Computed values

formula & symmetry & system & method & remark & result & measured \\
\hline
(0001) A-La$_2$O$_3$ surface & - & 6.2 Å slab & DFT-LDA & - & electron affinity 2.25 eV & La2O3 (P-3m1): electron affinity 1.9 eV \\
S & P3121 & As substituting for S, under +1.5% of biaxial strain in the (0001) plane, 1 in 24 & revPBE & - & net spin moment of the cell 1 μB; largest spin moment on one atom 0.239 μB & - \\
LiAlBr₄ (lithium aluminum tetrabromide) & #65 & - & SCAN & doubtful: it includes the strain energy of another functional's geometry & formation energy -1.47 eV per atom & - \\
(010) BeCd$_4$Se$_2$Te$_3$ surface & Cm, #8 & 6.5 Å slab & r2SCAN meta-GGA & - & electron affinity 3.69 eV & - \\
Zr$_2$SiGe & P2$_1$/m, #11 & - & PET-OMAD-S (machine-learned potential) & - & shear modulus (Hill average) 79.60 GPa; Young's modulus (Hill average) 198.5 GPa; Poisson's ratio (Hill average) 0.247; longitudinal speed of sound in a polycrystal 5.988 km/s; transverse speed of sound in a polycrystal 3.471 km/s; elastic Debye temperature 439.3 K & - \\
YSc$_4$Ga$_2$N$_7$ & Cm, #8 & - & SevenNet-0 (machine-learned potential) & - & formation energy -1.36 eV per atom & - \\
Ba$_4$HF$_3$Cl$_4$ & I$\bar{4}$2m, #121 & - & DFT (PBE) & - & density 4.305 g/cm³; mean distance to the nearest neighbour 2.869 Å; lattice constant a 6.281 Å; lattice constant c 14.64 Å; mean distance from F to its 4 nearest neighbours 2.680 Å; mean distance from H to its 4 nearest neighbours 2.684 Å & - \\
3R-TaS$_2$ & - & freestanding sheet, 2 layers thick & WC & - & work function 6.01 eV & TaS2 (P63/mmc): work function 5.6 eV \\
RbCuO & I4/mmm, #139 & nitrogen dopant on an oxygen site (N$_{\mathrm{O}}$), 25% N substitution & PBE0 & - & calculated gap between filled and empty levels 2.634 eV; net spin moment of the cell 1 μB; largest spin moment on one atom 0.456 μB & - \\
CuAl$_4$ & C2/m, #12 & - & DFT (PBE) & - & density of states within about 0.2 eV of the Fermi level 0.353 states/eV per atom & - \\
Sc2TaNbO8 & Immm & (001) surface, 6.8 Å film & DFT (PBEsol) & - & electron affinity 4.02 eV & - \\
HfTaC$_2$ & R$\bar{3}$m, #166 & - & PW91 & - & density of states within about 0.4 eV of the Fermi level 0.262 states/eV per atom & - \\
(100) Ag surface & C2/m, #12 & 8.8 Å slab & DFT (PBE) & - & work function 4.17 eV & Ag (Fm-3m): work function 4.2 eV ((100) face) \\
(11$\bar{2}$0) CsVBr$_3$ surface & P6$_3$/mmc, #194 & 7.5 Å slab & SevenNet-l3i5 (machine-learned potential) & not the ground state & surface energy 0.07 J/m² & - \\
Al$_2$TeSe & - & neutral vacancy on the tellurium sublattice (V$_{\mathrm{Te}}$) in a sheet, 36-site supercell & DFT (PBEsol) & - & height between the outermost atoms 5.451 Å; mean outward shift of the defect site's first shell of neighbours -0.407 Å; largest shift of a host atom 0.503 Å & - \\
SiSn & P3m1, #156 & neutral vacancy on the tin sublattice (V$_{\mathrm{Sn}}$) (site 1 of 3), Si-rich environment, 24 atoms per supercell & DFT (PBEsol) & - & formation energy 2.22 eV & - \\